Calculations on tetragonal SnZn2AuCa in I4mm (cell parameters taken from CaAuZn2Ge) with HSE12s (remark: without LO-TO splitting) yield a highest zone-center phonon frequency of 210 cm⁻¹. With HSE06, we obtain for orthorhombic Cu2CaGeS4 in I222 a formation energy of -0.9 eV per atom. Calculations on In3Ga2P4As in Imm2 with SevenNet-0 (machine-learned potential) yield a formation energy of -0.3 eV per atom. With optB88-vdW, we obtain for tetragonal WCaSe4 in I41/a a hole mass (harmonic mean over directions) of 1.033 m_e. With HSE06, we obtain for 3R-copper indium oxide a volume of 14 Å³ per atom. Experiment gives it a volume of 13.60 Å³/atom (diffraction). With PBEsol, we obtain for rhombohedral In2ScAlN4 in R-3m (remark: without LO-TO splitting) a highest zone-center phonon frequency of 633 cm⁻¹. With HSE06, we obtain for Cs3RbAu2P2 in Pm a theoretical smallest direct gap of 1.427 eV. Calculations on Zn3Y6Al2In in Immm with r²SCAN yield a formation energy of -0.5 eV per atom.